Computed values

With WC, we obtain for TiAu2Ga (space group P4/mmm) a net magnetization of 0.2 μ_B/atom.
Calculations on MnRu2Co (space group I4/mmm) with r²SCAN (remark: not the ground state) yield a computed bandgap of 0.0 eV.
Calculations on CuSiAsS (space group R3m) with LDA yield a volume per atom of 18 Å³/atom.
With CAM-B3LYP, we obtain for CdSnZn2Te4 (space group I-4) a computed bandgap of 3.1 eV.
Calculations on Sc2B3N5 (space group I-4m2) with HSE yield a computed minimum vertical band gap of 1.207 eV.
With rev-vdW-DF2, we obtain for Hf4SnS7Se3 (space group P3m1) (ε_[11-20] = +0.8%, uniaxial) a volume per atom of 23 Å³/atom.
Calculations on Ca2Ir4InSi3 (space group P-4m2) with HSE yield a DOS near E_F (about ±0.2 eV) of 0.285 states/eV per atom, a G_Hill of 51.66 GPa, a Hill Young's modulus E_H of 139.7 GPa, an elastic stiffness constant C11 of 215.0 GPa, an elastic stiffness constant C12 of 128.2 GPa and an elastic stiffness constant C13 of 125.4 GPa.
Calculations on Ba2Sr4N3H3 (space group C2/m) (+1% biaxial strain in the (010) plane) with GGA-PBEsol yield a volume per atom of 20 Å³/atom.
Calculations on Ta2Mo4C3 (space group C2/m) (ε_biax = -0.8% in the (001) plane) with GGA-PBEsol yield a DOS near E_F (about ±0.2 eV) of 0.427 states/eV per atom, an energy difference ΔE with respect to the unstrained lattice of 2.696 meV/atom and a mean in-plane stress (negative in compression) of -3.962 GPa.
With PET-MAD-S 1.6 (machine-learned potential), we obtain for PtAgF6 (space group R-3) an incompressibility of 33 GPa.
Calculations on 2H-TaSe2 (space group P63/mmc) (+1.2% uniaxial strain along [1-100]) with r2SCAN+D3(BJ) yield a volume per atom of 22 Å³/atom. When unstrained TaSe2 (P63/mmc) is measured, the volume is 21.58 Å³/atom (diffraction).
Calculations on MoVS3Se (space group Pm) with r2SCAN+rVV10 yield a volumetric mass density of 4.922 g/cc, an average nearest-neighbor distance ⟨d_NN⟩ of 2.381 Å, a lattice parameter along the a axis of 5.815 Å, a unit-cell edge length b of 3.205 Å, a cell length c of 5.830 Å and a β angle of the conventional unit cell of 90.14 deg.
Calculations on Ga2B2N3As (space group P3m1) (at 2 GPa) with LDA yield a computed bandgap of 0.0 eV.
With r²SCAN, we obtain for ScZr2In3 (space group Cmmm) a DOS near E_F (about ±0.2 eV) of 0.733 states/eV per atom.
Calculations on MgPbSn2Se4 (space group P2/m) (sheared by +3.6% between the [100] and [010] axes) with MACE-MPA-0 (machine-learned potential) yield an energy difference ΔE with respect to the unstrained lattice of 2.238 meV/atom and a stress in shear of 0.740 GPa.
Calculations on Ca3SiO (space group Pnma) (at 4.5 GPa) with LC-ωPBE yield a computed bandgap of 4.5 eV. Experiment gives Ca3SiO (Pnma) at ambient pressure a band gap of 0.87 eV (powder, diffuse reflectance).
With AM05, we obtain for Cu2CdSnSe3Te (space group Ama2) (remark: doubtful: it includes the strain energy of another functional's geometry) a formation energy of -0.2 eV per atom.
With GGA-PBEsol, we obtain for TiNiSi2 (space group P4/mmm) a formation energy of -0.6 eV per atom.
With HSE, we obtain for Mo6MnFeAl4C4 (space group Cm) (ε_[010] = +2.4%, uniaxial) a computed bandgap of 0.0 eV.
With r2SCAN+rVV10, we obtain for alpha-germanium monosulfide (sheared by +3.6% between the [010] and [001] axes) an average nearest-neighbor distance ⟨d_NN⟩ of 2.409 Å, a minimum distance from S to its nearest neighbors of 2.409 Å and a longest S bond length in the first coordination shell of 2.436 Å.
With mBEEF, we obtain for YScAu2Si2 (space group P3m1) (at 4 GPa) a DOS near E_F (about ±0.2 eV) of 0.470 states/eV per atom.
With MACE-MPA-0 (machine-learned potential), we obtain for CrAu2 (space group I4/mmm) an incompressibility of 116 GPa.
Calculations on Heusler MnCo2Si (space group Fm-3m) (-1% biaxial strain in the (111) plane) with HSE yield a computed bandgap of 0.0 eV. In the lab, unstrained MnCo2Si (full-Heusler, Fm-3m) shows a band gap of 0 eV (metallic, no gap).
With r²SCAN, we obtain for MnAu4Zn3 (space group I4/mmm) a DOS near E_F (about ±0.2 eV) of 0.238 states/eV per atom, a spin polarization P close to the Fermi level of -1.47 % and a maximum local spin moment of 4.081 μB.